Calculated properties

We ran r2SCAN on monoclinic In2RhSi2 in C2/m and found that its modulus of elasticity in shear is 26 GPa and its Young's modulus is 71 GPa.

When rhombohedral Cu2Sc2Zn15 in R-3m is calculated with linear response in r2SCAN, the electron-phonon coupling parameter λel-ph is 0.44.

We ran HSEsol on tetragonal AlCuHg2S4 in I-4 and found that its heat of formation is -0.63 eV/atom.

We ran r2SCAN+rVV10 on orthorhombic AsGeSc2 in Cmcm and found that its modulus of elasticity in shear is 60 GPa and its Young's modulus is 148 GPa.

We ran PBEsol on beta-niobium subnitride in P-31m and found that its net magnetic moment μ is 0.00 μB per atom.

When NaLuTe2 in R-3m is calculated with r2SCAN+rVV10, the compression modulus is 36 GPa.

We ran r2SCAN on cubic Cr4CuInS8 in F-43m and found that its compression modulus is 92 GPa.

We ran r2SCAN on ScRh3B in Pm-3m and found that its calculated bandgap energy is 0.00 eV.

We ran r2SCAN on GaAlN2 in Pmc21 and found that its electron-phonon coupling strength calculated with r2SCAN at a hole concentration of 0.1 per atom is 0.27, its ω_log (r2SCAN, 0.1 holes/atom) is 35.4 meV, its r2SCAN superconducting transition temperature from anisotropic theory with 0.1 holes per atom is 0.0 K and its superconducting Tc at 0.1 holes/atom (r2SCAN) is 0.0 K.

When AgZn2GaSe4 in I-42m is calculated with a symmetry test for polarity (on r2SCAN's structure), the intrinsic ferroelectric switching field Esw is 0 MV/cm.

When Na6CdCl8 in Fm-3m is calculated with Boltzmann equation in r2SCAN, the mean phonon Γ/ω at room temperature (r2SCAN BTE) is 4.61 %.

When monoclinic MnNa6Ni3O12Sb2 in P2 is calculated with r2SCAN+U, the ρ_calc is 5.04 g/cm^3 and the energy relative to competing phases is 4 meV atom⁻¹.

When monoclinic LaNiZn11 in C2/m is calculated with r2SCAN, the atomic volume is 15.3 Å^3/atom.

We ran r2SCAN on hexagonal DyMn6Sn6 in P6/mmm (remark: 4f moments left out; the magnetic order is undecided) and found that its maximum local magnetic moment is 3.65 μB, its saturation magnetisation μ_0M_s is 0.00 T, its absolute value of the spin polarization at EF is 0.00 % and its energy of the lowest non-ferromagnetic order relative to the ferromagnetic state is -1 meV per magnetic atom. Measurements on it find an ordered moment of 9.97 μB (for Dy, quoted experimental value) and a saturation moment per atom of 0.2385 μB (4.2 K, high-field free-powder magnetisation).

We ran r2SCAN+rVV10 on tetragonal CuGaHg2S4 in I-4 and found that its net magnetic moment μ is 0.00 μB per atom.

When tavorite vanadium fluorophosphate is calculated with HSE06, the MFP below which phonons contribute 50% of κ_lat at room temperature (HSE06, BTE) is 29.0 nm and the Γ_4ph/Γ_total of heat-carrying modes (300 K, BTE, HSE06) is 10.4 %.